Computed values

With PBE0, we obtain for BeLiBO₃ in P2₁/c (remark: without LO-TO splitting) a maximum zone-center phonon frequency (no LO-TO splitting) of 1462 cm⁻¹.

Calculations on the (01-15) surface of Zr3VFe8 in R3m with DFT (r2SCAN) yield a γ_surf of 2.46 J/m^2.

With HSE06+D3, we obtain for orthorhombic-I HfO₂ in Pbca a net magnetization of 0.00 μB/atom.

With r2SCAN+rVV10, we obtain for Bi4In2S9 in P-3c1 a lattice contribution to the thermal conductivity along a at room temperature (Boltzmann transport, r2SCAN functional) of 1.22 W/m-K, a lattice thermal cond. κ_latt ∥ b (T = 300 K, r2SCAN, Boltzmann eq.) of 1.22 W/m-K, a c-axis lattice thermal conductivity at room temperature from the Boltzmann transport equation with r2SCAN of 1.43 W/m-K, a r2SCAN BTE mean free path Λ_50 at 50% thermal conductivity accumulation at room temperature of 24.8 nm, an average LTC at room temperature excluding isotope scattering, from r2SCAN Boltzmann transport calculations of 1.29 W/m-K and a 4-phonon to total scattering rate ratio for heat-carrying modes (phonon BTE, r2SCAN, 300 K) of 9.1 %.

With DFT (r2SCAN), we obtain for Cd₂Ge₂As₃P in C2 a modulus of elasticity in shear of 33 GPa and an E of 84 GPa.

Calculations on Sn₂Rh in I4/mcm with the Boltzmann equation for a metal (r2SCAN, scaled by Ziman's formula, with PBEsol's spin-orbit correction) yield a Ziman resistivity ρ_e-ph at T = 77 K (r²SCAN plus SOC correction, if any) of 3.72 micro-ohm cm.

Calculations on BiCuBa in P6₃/mmc with DFT (PBEsol) yield a K_0 of 44 GPa.

Calculations on the (120) face of PbIn₅Sb₃Te in P1 with r2SCAN+rVV10 yield a γ_surf of 0.58 J/m^2.

With r2SCAN's bands fitted to HSE06's (with spin-orbit coupling), we obtain for Cu₂Sr₄O₇ in P2₁/c (temperature: 300, bands: hse06, doping: 20) a bandgap of the input band structure (HSE06 with spin-orbit coupling, negative if the bands overlap) of 2.21 eV.

With DFT (r2SCAN), we obtain for Ba₂GeSe in Cmcm a net magnetization of 0.00 μB/atom.

With Boltzmann equation in r2SCAN, we obtain for MoTiN₂ in Pmmn (remark: without scattering by electrons; metallic, and in good metals electrons carry most of the heat; the lattice part leaves out scattering by electrons, so may be too high) an electronic part of the thermal conductivity (WF law, r2SCAN, 300 K) of 28.00 W/m-K, a highest-to-lowest directional ratio of lattice thermal conductivity κ_l at room temperature obtained by solving the BTE with r2SCAN force constants of 1.54, a minimum principal component of κ_ph(300 K) from the BTE at the r²SCAN level of 42.65 W/m-K, an isotropic average of the lattice thermal conductivity tensor at room temperature (Boltzmann transport, r2SCAN meta-GGA) of 54.23 W/m-K and an average lattice thermal conductivity at room temperature for a grain size of 20 nm (r2SCAN) of 12.4 W/m-K.

Calculations on ZnHgMg₂Se₄ in I4̄2m with strained cells' stresses (r2SCAN+rVV10) yield a P-wave modulus M as provided to AMSET of 79 GPa.

With DFT (r2SCAN), we obtain for calcium-ferrite-type Ga₂CaO₄ in Pnma (remark: the crystal is unstable) an energy released on reaction with ice of 0.60 eV per molecule.

Calculations on In₂BiS₄ in Imma with r2SCAN+rVV10 yield a current spin polarization P (majority minus minority) of 0.00 %, a root-mean-square Fermi speed ⟨v_F²⟩^(1/2) of 6.30 10⁵ m/s, a lowest plasma frequency ω_p along any direction of 2.74 eV, a bulk resistivity times mean free path, ρ_0λ of 31.0 10⁻¹⁶ Ω m², a ρλ figure of merit along the optimum axis of 24.6 10⁻¹⁶ Ω m² and a resistivity–mean free path product along the least favorable axis of 40.6 10⁻¹⁶ Ω m².

Calculations on AgPd in Pm3̄m with DFT (r2SCAN) yield an atomic volume of 16.1 Å³ per atom.

Calculations on Cd₄HgTe₅ in I4̄ with DFT (r2SCAN) yield a total (electronic + ionic) dielectric constant of 12.7.

Calculations on GaV3O9 in C2/c with DFT (r2SCAN) yield an E_form of -2.40 eV/atom.

With DFT (r2SCAN), we obtain for Mo₂ZrB₂ in P4/mbm a theoretical density of 8.15 g cm⁻³, an energy relative to the most stable decomposition products of 202 meV/atom, a cohesive energy (E_coh) of 6.30 eV/atom and an electronic density of states at the Fermi level N(E_F) of 0.30 per eV per atom.

Calculations on Pa₂Pb₂O₇ in Cmmm with HSE06, of the electrons alone, at long wavelengths yield a Δn of 0.136 and a refractive index of 2.287.

Calculations on Y5N4 in P-3m1 with DFT (LDA) yield an E_form of -1.82 eV/atom.

Calculations on PtMn₃ in P6₃/mmc with r2SCAN+DMFT at 600 K with a fixed double counting, paramagnetic, with an assumed rate for phonons yield a DMFT-calculated specific electrical resistance at 600 K of 137 micro-ohm cm and a thermopower S (DMFT, PM phase, 600 K) of -4 μV/K.

Calculations on SnMgNa₂ in P6₃/mmc with DFT (r2SCAN) yield a theoretical density of 2.85 g cm⁻³, an energy relative to the most stable decomposition products of -39 meV/atom and a cohesive energy (E_coh) of 2.07 eV/atom.

With r2SCAN+rVV10, with independent particles, we obtain for Sn₂InPd in P4/mmm an extinction coefficient k of the film at 365 nm of 3.64 and a n_film(365 nm) of 1.51.

With r2SCANh, we obtain for Hg₂MgO₃ in Cmc2₁ an E_form of -1.09 eV/atom.

With G0W0@r2SCAN (with r2SCAN's spin-orbit coupling added), we obtain for Ga₄CdSb₄Se in R3m a computed min. direct gap (G0W0, incl. SOC) of 0.41 eV and a computed energy difference between the lowest direct and fundamental quasiparticle gaps (G₀W₀ including spin–orbit coupling) of 0.00 eV.

With phonons at Γ and the response to a field (r2SCAN+rVV10), we obtain for Cd₄TeSe₃ in I4̄2m (temperature: 300, bands: hse06, carriers: electrons, doping: 19) a DC dielectric constant specified in the AMSET settings of 10.1 and an effective polar-optical-phonon (POP) energy of 24 meV.

With DFT (r2SCAN), we obtain for Mg₅Se₄S in Cmc2₁ (temperature: 300) a c-axis lattice thermal conductivity at room temperature from the Boltzmann transport equation with r2SCAN of 12.90 W/m-K.

With DFT (r2SCAN), we obtain for Mg3CdS4 in P-43m a theoretical density of 2.79 g cm⁻³, an energy relative to the most stable decomposition products of 24 meV/atom and a cohesive energy (E_coh) of 3.69 eV/atom.

As measured, CdS (F-43m) has a volume of 24.81 Å³/atom (diffraction). Calculations on CdS in P6₂22 with HSE06+D3 yield an atomic volume of 21.6 Å³ per atom.

With DFT (r2SCAN), we obtain for the (022̄1) face of CoFe in R3̄m a γ_surf of 2.42 J/m^2.

Experimentally, Ga2BaGeSe6 (R3) has a band gap of 2.38 eV. Experimentally, Ga2BaGeSe6 (trigonal, R3) has a density of 5.201 g/cm³ (X-ray density). With r2SCANh, we obtain for Ga₂BaGeSe₆ in P1 a computed min. direct gap of 3.02 eV, a computed SOC-corrected band gap of 2.88 eV, a theoretical density of 5.02 g cm⁻³ and an energy relative to the most stable decomposition products of 7 meV/atom.

Calculations on Sr₃GeO₅ in P4/ncc with DFT (r2SCAN) yield a computed Kane energy E_P of the lowest direct interband transition of 0.45 eV.